We ran SevenNet-l3i5 (machine-learned potential) on tetragonal V3NbY4Si4 (I-42m) and found that its heat of formation is -0.60 eV atom⁻¹.
We ran DFT-r2SCAN on tetragonal InCoSc2 (P4/mmm) ((100) plane strained biaxially by -0.5%) and found that its c is 7.069 angstrom, its density ρ is 5.773 g/cm³, its average nearest-neighbour interatomic distance is 2.841 angstrom, its shortest Sc–X distance (X in the first shell) is 2.760 angstrom, its distance from Sc to its farthest first-shell neighbor is 3.290 angstrom and its relative change in the (100) interplanar spacing is 0.366 %.
We ran DFT-r2SCAN on monoclinic Sr2GeO4 (P21/m) (remark: without LO-TO splitting) and found that its highest Γ-point phonon frequency is 748 cm^-1.
When monoclinic ZrSn2Se5Te (Cm) is calculated with rVV10, the electronic density of states near the Fermi level (within about 0.4 eV) is 0.415 states/eV per atom, the polycrystalline shear modulus in the Voigt-Reuss-Hill approximation is 12.88 GPa, the VRH Young's modulus is 34.21 GPa, the maximum zone-centre phonon frequency ω_max of the modelled cell is 215.4 cm^-1 and the Poisson's ratio from the Hill-averaged bulk and shear moduli is 0.329.
We ran DFT-HSE06 on monoclinic Ga2S2Te (Cc) (+1.5% [100] uniaxial strain) and found that its a-axis lattice constant is 11.81 angstrom, its cell length b is 7.068 angstrom, its c is 7.507 angstrom, its density ρ is 4.129 g/cm³, its distance from S to its farthest first-shell neighbor is 2.373 angstrom and its mean transverse normal strain is -0.250 %.
When rhombohedral Zn4AgAu3 (R-3m) (at 10 gigapascals) is calculated with DFT (LDA), the electronic density of states near the Fermi level (within about 0.2 eV) is 0.231 states/eV per atom.
We ran DFT (LDA) on orthorhombic GaInS2Se (Cmc21) and found that its cell volume per atom is 22.5 Å³/atom.
We ran DFT-PBEsol on rhombohedral NbVCN (R-3m) (remark: without LO-TO splitting) and found that its highest Γ-point phonon frequency is 703 cm^-1.
When monoclinic ordered Ga0.5Al0.5BN2 (Pm) is calculated with DFT-r2SCAN, the a-axis lattice constant is 4.622 angstrom, the cell length b is 2.828 angstrom, the c is 5.038 angstrom, the density ρ is 4.397 g/cm³, the average nearest-neighbour interatomic distance is 1.666 angstrom and the lattice angle β of the conventional cell is 90.15 degrees.
We ran HSEsol on cubic PdSrF6 (Fm-3m) and found that its cell volume per atom is 19.3 Å³/atom.
When tetragonal Ag4ScHf3 (I4mm) is calculated with AM05, the electronic density of states near the Fermi level (within about 0.2 eV) is 0.641 states/eV per atom.
We ran r2SCAN+SOC on rhombohedral VCu3S3Se (R3m) (+1.5% [11-20] uniaxial strain) and found that its ΔE vs. the undeformed cell is 0.834 meV atom⁻¹ and its uniaxial stress σ (positive in tension) is 0.894 GPa.
When NaLi2YAs2 (P-3m1) is calculated with vdW-DF-C09, the heat of formation is -0.98 eV atom⁻¹.
We ran OFR2 on tetragonal W2HfN (P4/nmm) and found that its heat of formation is -0.94 eV atom⁻¹.
We ran DFT-HSE06 on monoclinic Mn3HgS2Te2 (Cm) and found that its net magnetization is 0.00 μB/atom.
When monoclinic ordered Mg0.25Cd0.25Hg0.5Se (Cm) is calculated with DFT (LDA), the cell volume per atom is 27.4 Å³/atom.
We ran SevenNet-l3i5 (machine-learned potential) on TaW3N4 (Cmm2) and found that its wavenumber of the lowest-lying optical phonon at the Brillouin zone centre (negative if imaginary) is 52.14 cm^-1.
We ran DFT-r2SCAN on tetragonal RuZr2Ta2 (I4/mmm) (remark: doubtful: it relaxed to a cell whose proportions differ from the given one's by over 8%) and found that its calculated band gap is 0.00 eV.
When ScAl4N5 (I-4m2) is calculated with DFT-r2SCAN, the wavenumber of the lowest-lying optical phonon at the Brillouin zone centre (negative if imaginary) is 144.8 cm^-1, the orientation-averaged phonon thermal conductivity at 300 K is 103.6 W/(m·K), the lattice thermal conductivity κ⊥ (normal to c) at 300 K is 132.8 W/(m·K) and the average lattice thermal conductivity of the isotopically pure crystal at 300 K is 103.7 W/(m·K).
When tetragonal SnGa2PdCa (I4mm) is calculated with DFT (LDA), the cell volume per atom is 20.1 Å³/atom.
We ran DFT-HSE06 on trigonal ordered Cd0.2Zn0.8Te (P3m1) and found that its calculated band gap is 1.80 eV.
We ran DFT-HSE06 on InAl3N3As (Pm) and found that its wavenumber of the lowest-lying optical phonon at the Brillouin zone centre (negative if imaginary) is 83.50 cm^-1.
When K4ZnSb2 (R-3m) is calculated with DFT-PBEsol, the elastic stiffness coefficient c33 is 34.48 GPa, the elastic stiffness coefficient c44 is 2.64 GPa, the Poisson's ratio from the Hill-averaged bulk and shear moduli is 0.313, the longitudinal sound velocity vl (polycrystalline) is 2.833 km/s, the shear sound speed (polycrystalline) is 1.479 km/s and the Debye temperature (elastic) is 142.1 K.
When monoclinic SnCu2MgSeTe3 (Cm) is calculated with PET-MAD-S 1.6+D3(BJ) (machine-learned potential), the heat of formation is -0.42 eV atom⁻¹.
We ran DFT-r2SCAN on tetragonal Bi2SnZn (I-42d) (+0.75% [001] uniaxial strain) and found that its wavenumber of the lowest-lying optical phonon at the Brillouin zone centre (negative if imaginary) is 30.99 cm^-1.
We ran rVV10 on triclinic AuZrCl6 (P-1) (biaxially strained by -3% in the (010) plane, cell otherwise fixed) and found that its electronic density of states near the Fermi level (within about 0.2 eV) is 0.575 states/eV per atom, its ΔE vs. the undeformed cell is 13.01 meV atom⁻¹ and its ⟨σ∥⟩ (tension positive) is -2.987 GPa.
We ran PBEsol on HSE06 bands+SOC on rhombohedral ordered CdSe0.5Te0.5 (R3m) (-1% [0001] uniaxial strain) and found that its directionally averaged electron mobility at 300 K is 895.5 cm2/V·s, its electron mobility along the stress direction at 300 K is 917.2 cm2/V·s, its electron mobility μe at 300 K averaged over directions normal to the stress axis is 884.7 cm2/V·s, its μp at 300 K (isotropic average) is 114.2 cm2/V·s, its hole mobility along the stress direction at 300 K is 29.51 cm2/V·s and its average μh normal to the stress axis at 300 K is 156.5 cm2/V·s.
As measured, BAs (F-43m) has a highest zone-centre phonon of 697.7 cm⁻¹ (zinc blende, single crystal, Raman spectroscopy). We ran PET-OMat-S (machine-learned potential) on cubic BAs (remark: without LO-TO splitting) and found that its highest Γ-point phonon frequency is 688 cm^-1.
We ran DFT-r2SCAN on Pb3Mg2S5 (R-3m) and found that its heat of formation is -1.03 eV atom⁻¹.
We ran DFT (LDA) on TaW (Fd-3m) and found that its calculated band gap is 0.00 eV.
We ran DFT-r2SCAN on rhombohedral BaGeF6 (R-3) and found that its heat of formation is -3.32 eV atom⁻¹.
We ran N12 on cubic AgRb2AsF6 (Fm-3m) (in the unit cell of Rb2NaAsF6) and found that its wavenumber of the lowest-lying optical phonon at the Brillouin zone centre (negative if imaginary) is -65.94 cm^-1, its average electronic part of the relative permittivity is 2.899, its n∞ (orientational average) is 1.703 and its refractive index difference ne − no is 0.000.